Computed values

Q: What does r²SCAN+D3(BJ) give for C4HN5 (P21/c)?
A: The cell length a is 5.987 Å, the length of lattice vector b is 10.93 Å, the cell parameter along the c axis is 7.513 Å, the theoretical density is 1.613 g/cm^3, the ⟨d_NN⟩ is 1.196 Å and the interaxial angle β in the conventional cell is 94.08 deg.
Measurements on it find a = 6.016, b = 11.217, c = 7.562 Å (single crystal, 200 K, single-crystal X-ray diffraction, on the paper's own axes).

Q: What does PBEsol give for PdPt4 (C2/m) (+0.5% axial strain in the [010] direction)?
A: The electronic DOS in a window of about ±0.2 eV centered on the Fermi energy is 1.832 states/eV per atom, the E(ε) − E(0) is 0.237 meV atom⁻¹ and the uniaxial tensile stress (negative in compression) is 0.891 GPa.

Q: What does r²SCAN+D3(BJ) give for C14H10N4O4 (P-1) (at 0.5 GPa)?
A: The conduction-band effective mass is 3.41 m0.

Q: What does r2SCAN give for CsHgN3O6 (R3) ((0001) biaxial strain, ε = -1.5%) (remark: doubtful: two programs disagree under PBEsol)?
A: The conduction-band effective mass is 0.47 m0.

Task: estimate the r2SCAN result for In3Ga4NAs6 (R3m).
Answer: electronic DOS in a window of about ±0.4 eV centered on the Fermi energy 0.085 states/eV per atom

Task: estimate the PET-OMat-S (machine-learned potential) result for BCoIr2Mg (P4/mmm) (remark: without LO-TO splitting).
Answer: highest-frequency Γ mode without LO–TO splitting 670 cm^-1

Task: estimate the PBEsol result for Zr6O2N (P-31m).
Answer: average volume per atom 15.8 A^3/atom

Task: estimate the MACE-MPA-0 (machine-learned potential) result for Sn3Ge2Si7 (P3m1).
Answer: average volume per atom 24.4 A^3/atom

Task: estimate the mBEEF result for As4GeVZn2 (I-42m) (remark: not the ground state).
Answer: magnetization M 0.13 μB/atom

Task: estimate the HSE06+D3(BJ) result for C22H19NOSe (P1) (at 3 GPa) (remark: without LO-TO splitting).
Answer: highest-frequency Γ mode without LO–TO splitting 3267 cm^-1

Q: What does PBEsol give for InNi3Sn2 (P6/mmm)?
A: The formation energy is -0.31 eV/atom.

Q: What does PBEsol give for AlInTi2 (P4/mmm)?
A: The lowest ω_opt(Γ) (< 0 if imaginary) is 116.2 cm^-1.

Q: What does PET-MAD-S 1.6 (machine-learned potential) give for AlAsIn3P3 (Pmm2)?
A: The Debye temperature from elastic wave velocities is 305.1 K.

Q: What does HISS give for C7H5P (Pc) (at 1.5 GPa)?
A: The theoretical VBM–CBM gap is 3.54 eV.

Task: estimate the MACE-MPA-0 (machine-learned potential) result for In3Rh2 (P-3m1).
Answer: bulk elastic modulus 97 GPa

Task: estimate the SevenNet-l3i5 (machine-learned potential) result for Br6CaLi2Mg (R3) (same cell size and shape as Li2CaMgCl6).
Answer: c44 19.67 GPa, Poisson's ratio from the Hill-averaged bulk and shear moduli 0.361, longitudinal wave velocity of the polycrystalline aggregate 4.319 km s⁻¹, shear sound speed (polycrystalline) 2.015 km s⁻¹ and Debye temperature from elastic wave velocities 240.6 K

Task: estimate the PBEsol result for Au2Cu (Fmmm) (ordered, space group I4/mmm).
Answer: electronic DOS in a window of about ±0.4 eV centered on the Fermi energy 0.281 states/eV per atom

Q: What does HISS give for CoPd (P4/nmm)?
A: The theoretical VBM–CBM gap is 0.00 eV.
In the lab, Pd0.5Co0.5 (alloy) shows a band gap of 0 eV (metallic, no gap).

Task: estimate the rSCAN result for O2Sr (I4/mmm) (at 12 GPa).
Answer: theoretical minimum direct band gap 3.316 eV

Q: What does evGW0@r²SCAN give for Cd2Zn4S5Te (P3) (-4.5% biaxial strain in the (0001) plane, other dimensions held)?
A: The theoretical VBM–CBM gap is 3.12 eV.

Q: What does PET-OMat-S (machine-learned potential) give for Pb2S3 (P21/c)?
A: The average volume per atom is 26.5 A^3/atom.

Task: estimate the r²SCAN+rVV10 result for HfMoS6Sn (P3m1).
Answer: average volume per atom 21.0 A^3/atom

Q: What does MVS give for L12 Fe3Pt (Pm-3m)?
A: The electronic DOS in a window of about ±0.2 eV centered on the Fermi energy is 0.997 states/eV per atom, the avg. Fermi velocity v_F is 2.960 10⁵ m/s, the spin polarisation near the Fermi level is -70.88 % and the highest spin moment of any atom is 3.029 μ_B.
Experimentally, Fe3Pt (Pm-3m) has an ordered moment of 2.7 μB (for Fe).

Q: What does PBEsol+D3(BJ) give for BiOSe (I4/mmm)?
A: The formation energy is -0.89 eV/atom.